Calculated properties

- BO2SeY in Cmc21, orthorhombic: r2SCAN unit-cell edge length a 5.632 Å, lattice parameter b 16.48 Å, c lattice constant 4.183 Å; vs lab value: a = 5.662, b = 16.586 Å (on the paper's own axes)
- LiCu3MnSe4 in P-43m: r2SCAN spin polarization around the Fermi energy 60.31 %, highest spin moment of any atom 3.758 Bohr magnetons
- BrIMg2Se in C2/m, monoclinic: MS0 (remark: doubtful) hole effective mass (harmonic mean over directions) 0.658 m_e
- Al8Fe4Lu in I4/mmm, tetragonal, V_{Al}[0] defect (12-fold site), calculated in a cell of 26 atoms: r2SCAN D(E) averaged from about 0.4 eV below to about 0.4 eV above EF 0.499 states/eV per atom, spin polarization around the Fermi energy -34.96 %, net spin magnetisation per cell 14.42 Bohr magnetons, highest spin moment of any atom 2.003 Bohr magnetons